First-principles data

| Formula | Space group | Case | Functional | Result | lab value |
|---|---|---|---|---|---|
| monoclinic mercury zinc sulfide (HgZnS2) | Cm | +1.5% biaxial strain in the (010) plane | GGA-PBEsol | calculated minimum vertical band gap 0.334 eV | - |
| monoclinic PtNi7Ge7Si | Cm | -0.8% biaxial strain in the (001) plane | GGA-PBEsol | calculated E_g 0.00 eV | - |
| γ-HAlO2 | Cmc21 | +1.6% biaxial strain in the (010) plane, other dimensions held | PBE+D3(BJ) | electron effective mass m* 0.42 mₑ | - |
| orthorhombic HfTaSiGe | Pmmm | - | rSCAN | near-Fermi-level density of states (DOS, window half-width ≈ 0.2 eV) 0.388 states/eV per atom | - |
| trigonal indium gallium phosphide (In3GaP4) | P3m1 | +1% uniaxial strain along [1-100] | HSE06@PBE | calculated minimum vertical band gap 1.044 eV | In0.75Ga0.25P (P63mc): band gap 1.6 eV (nanostructure, 10 K, photoluminescence assigned to band-to-band emission) |
| Hg2SeTe | R3m | +3% biaxial strain in the (10-10) plane, other dimensions held | GGA-PBEsol | mean nearest-neighbor separation 2.741 Å; shortest bond length from Se to its first coordination sphere 2.698 Å; longest center-to-vertex distance in the Se coordination polyhedron 2.771 Å | - |
| monoclinic iron zinc oxide (FeZnO2) | C2/m | on the lattice of FeNiO2 | LDA | calculated E_g 0.00 eV | - |
| tungsten molybdenum sulfide (WMoS4) | - | two-dimensional structure, -0.5% biaxial strain in its plane | PBE0@PBE | valence band maximum below the vacuum level 6.44 eV | - |